DFT results

PET-OMAD-S (machine-learned potential) run on B20 SnRh, at 1.5 GPa finished: mean atomic volume = 16.7 Å³/atom; vs observed: SnRh (P213) at ambient pressure: volume = 16.90 Å³/atom (diffraction)
GGA-PBEsol run on CV2 in P-3m1, uniaxial [0001] strain of +2.4% finished: mean atomic volume = 10.7 Å³/atom; vs observed: unstrained CV2 (Pbcn): volume = 10.99 Å³/atom (diffraction)
GGA-PBEsol run on Al6InP7 in R3m, uniaxially strained by +2% along [11-20], zero transverse strain finished: computed E_g^dir = 1.800 eV
GGA-PBEsol run on PtZrMg in P-62m finished: compression modulus = 130 GPa
HISS+SOC run on AuIn2 in Fm-3m, +1.5% biaxial strain in the (110) plane finished: computed band gap = 0.00 eV; vs observed: unstrained AuIn2 (Fm-3m): band gap = 0 eV (a metal, no gap)
r²SCAN+D3(BJ) run on ZrP2O6Cl2 in P-3m1 (remark: doubtful) finished: harmonic mean of the directional hole effective masses = 4.523 mₑ
HSE run on Ga2Fe6N in Fm-3m finished: average DOS within approximately ±0.2 eV of the Fermi level = 0.257 states/eV per atom, near-E_F spin polarization = -17.39 %, largest on-site spin moment = 3.176 μB
r²SCAN+rVV10 run on W3Se4Te2 in Cm, at 4.5 GPa finished: average DOS within approximately ±0.2 eV of the Fermi level = 0.404 states/eV per atom
LDA run on CuPt in Pm-3m finished: average DOS within approximately ±0.2 eV of the Fermi level = 1.275 states/eV per atom, average v_F = 2.894 10⁵ m/s
HSE run on Ta2Y3N5O2 in I4/mmm, at 15 GPa finished: computed band gap = 1.28 eV
r²SCAN run on InTi2BaO6 in Cm finished: mean atomic volume = 15.8 Å³/atom
r²SCANh run on Ge3O4 in Pbam finished: computed band gap = 2.45 eV
HSE12 run on K4AuCuAsP in Cm, at 2 GPa finished: computed band gap = 1.94 eV
r²SCAN run on AuRbF6 in R-3m finished: mean atomic volume = 16.3 Å³/atom
SevenNet-l3i5 (machine-learned potential) run on CdNaF3 in R3c, uniaxial [11-20] strain of -2% finished: total energy per atom referenced to zero strain = 0.963 meV per atom, stress along the uniaxial loading direction (positive for tension) = -0.997 GPa
r²SCAN run on Cu3V in Fm-3m finished: mean atomic volume = 11.9 Å³/atom
HSE run on Fe2PdPt6 in C2/m finished: net magnetization = 1.07 μB/atom
r²SCAN+rVV10 run on ZrCrNi4Te6 in Pm (remark: doubtful) finished: net magnetization = 0.04 μB/atom
r²SCAN run on Ca2Sr2Sb2S in I4/mmm, applied [001]–[110] shear of +6.75% finished: harmonic mean of the directional hole effective masses = 0.369 mₑ, total energy per atom referenced to zero strain = 9.378 meV per atom, shearing stress = 1.343 GPa
GGA-PBEsol run on Ti4MnCu3 in P4/mmm finished: computed band gap = 0.00 eV
r²SCAN run on GaZnCo2Pt2Hf2 in P-4m2, at 3 GPa finished: average DOS within approximately ±0.2 eV of the Fermi level = 0.229 states/eV per atom, near-E_F spin polarization = 96.31 %, largest on-site spin moment = 1.547 μB
HSE run on Ba2KO6Br in R-3 finished: E_f = -1.37 eV/atom
GW (G₀W₀@PBE) run on cinnabar-type HgSe in P3_221 finished: computed E_g^dir = 1.447 eV; vs observed: HgSe (F-43m): band gap = 0.0 eV (zero-gap material)
WC run on ZnNaCs2F6 in Fm-3m (remark: doubtful: the average over energy may be far from the value at the Fermi level itself, and can even change the other way) finished: average DOS within approximately ±0.2 eV of the Fermi level = 1.456 states/eV per atom